DFT results

C₄H₈N₁₀O₈ (space group No. 2), under an applied pressure of 1.5 GPa
functional: r2SCAN+D3(BJ)
remark: doubtful
orientationally averaged effective hole mass (harmonic average): 4.523 m_e

BaCrF₆ (space group No. 166), without spin polarization
functional: r2SCAN
average volume per atom: 13.8 Å^3/atom
observed: BaCrF6 (R-3m): volume = 13.83 Å³/atom (diffraction)